First-principles data

1. ordered Hg0.5Cd0.5Te0.5Se0.5 (#123): hybrid DFT (HSE06) (remark: doubtful: it includes the strain energy of another functional's geometry) formation enthalpy -0.27 eV/atom
2. InAlBAs3 (#6), Pm site ordering, fraction of unlike pairs = 67%: DFT-PBEsol atomic volume 21.1 Å³/atom
3. alpha-CF4, 3 GPa: rVV10 atomic volume 10.6 Å³/atom [measured: CF4 (C2/c) at ambient pressure: volume = 13.28 Å³/atom (diffraction)]
4. La3Ru2NiSn3 (#189): DFT-PBEsol atomic volume 21.7 Å³/atom
5. Hg3Be2S5 (#160): hybrid DFT (HSE06) crystallographic density Dx 6.177 g/cm3, mean nearest-neighbour distance 2.285 angstrom, a-axis length 3.844 angstrom, length of lattice vector c 49.17 angstrom, average nearest-neighbor distance at the 4-coordinate Be site 2.241 angstrom
6. Rb3NbO4 (I-42m): SevenNet-l3i5 (machine-learned potential) bulk modulus 30 GPa
7. CsCl3 (#166): PET-OMat-S (machine-learned potential) c11 9.81 GPa, c12 6.80 GPa, c13 4.79 GPa, c33 13.09 GPa, c44 0.22 GPa
8. GaSnBi (#107), ε_biax = +1% in the (100) plane: optB88-vdW DOS near EF (about ±0.2 eV) 0.527 states/eV per atom, average Fermi velocity 10.54 10⁵ m/s
9. IF5 (#36): CAM-B3LYP theoretical bandgap energy 9.68 eV
10. CuZnO2 (#141): DFT (r2SCAN) formation enthalpy -1.08 eV/atom
11. ordered Hg0.5Mg0.5Se0.5Te0.5 (#156): SevenNet-0 (machine-learned potential) lowest optical phonon frequency at Γ (imaginary shown as negative) 20.98 cm⁻¹
12. Cd2SnPbPAs3 (#1), ε_biax = +3% in the (001) plane: DFT-PBEsol maximum distance from Sn to its first-shell neighbors 2.644 angstrom, relative change in the (001) interplanar spacing -3.690 %